1. F6 Hf1 Pb1 (space group P-6, #174): r2SCAN+rVV10 V/N 14.3 Å3/atom
2. Cr(BF4)F (space group P2/c): r2SCAN+rVV10 E_form -2.93 eV atom⁻¹
3. Al1 Cr2 O6 V1 (space group R3, #146): r2SCAN+U largest atomic magnetic moment 2.42 Bohr magnetons, magnetization 0.00 T, min(E_non-FM) − EFM -27 meV per magnetic atom
4. Cu2O (red copper oxide) (space group Fd-3m, #227): r²SCAN V/N 24.5 Å3/atom; vs experiment: Cu2O (Pn-3m): volume = 12.96 Å³/atom (diffraction)
5. Sc3RuC4 (space group C2/m): GGA-PBE net magnetization 0.00 μ_B/atom
6. Li3 Lu1 O3 (space group Pm-3m, #221): r²SCAN crystallographic density Dx 4.94 g cm⁻³, E_hull (compound itself excluded from the hull) 127 meV atom⁻¹, cohesive energy 5.05 eV atom⁻¹
7. NaCl-type caesium bromide: r²SCAN V/N 49.0 Å3/atom
8. As2 La1 Li3 (space group P-3m1, #164): r2SCAN+rVV10 V/N 19.1 Å3/atom
9. LiScSi (space group F-43m): r²SCAN crystallographic density Dx 2.15 g cm⁻³, cohesive energy 3.87 eV atom⁻¹
10. Bi1 Cl1 O5 Te2 (space group Cm, #8): r2SCAN+rVV10 computed min. direct gap 3.32 eV
11. As2O3 (arsenious oxide) (space group Fmm2, #42): r2SCAN+D4 computed min. direct gap 4.08 eV; vs experiment: As2O3 (monoclinic, P21/c): band gap = 4.0 eV
12. Ba1 Ra1 Se6 Ti2 (space group Pmc21, #26): r²SCAN crystallographic density Dx 5.70 g cm⁻³, E_hull (compound itself excluded from the hull) 1 meV atom⁻¹, cohesive energy 4.56 eV atom⁻¹
13. Ag1 Cl7 Ta1 (space group P21/m, #11): r2SCAN+rVV10 V/N 26.3 Å3/atom
14. Cs2Cu3V2Se8 (space group C2): r²SCAN E_form -0.84 eV atom⁻¹
15. F6 In1 Ir1 (space group R-3, #148): HSE computed min. direct gap 3.79 eV
16. Al1 F5 Fe1 (space group Immm, #71): r2SCAN+U net magnetization 0.00 μ_B/atom
17. Ag1 F6 Rb1 (space group R-3, #148): r²SCAN net magnetization 0.00 μ_B/atom
18. Al3 Au1 Pt1 (space group P3m1, #156): r2SCAN+rVV10 V/N 16.5 Å3/atom
19. Li1 Nd1 O2 (space group P3m1, #156): r²SCAN crystallographic density Dx 5.13 g cm⁻³
20. Ce1 Rh2 Si2 (space group I4/mmm, #139): GGA-PBE V/N 16.9 Å3/atom
21. Np1 Pd1 Sb1 (space group P63mc, #186): GGA-PBE V/N 23.3 Å3/atom
22. As2 Ba1 Cu5 Fe1 (space group P4/mmm, #123): r2SCAN+rVV10 E_form -0.32 eV atom⁻¹
23. F2 H6 N1 Si1 (space group P-3, #147): r2SCAN+D4 E_form -0.84 eV atom⁻¹
24. As1 Ni1 O5 V1 (space group C2/c, #15): r2SCAN+U transport spin polarization for the optimal current direction 0.0 %, largest altermagnetic splitting between spin-up and spin-down bands 0.00 eV, avg. altermagnetic splitting ΔE_avg 0.000 eV, E(lowest non-altermagnetic order) − E(lowest altermagnetic order) -10.9 meV per magnetic atom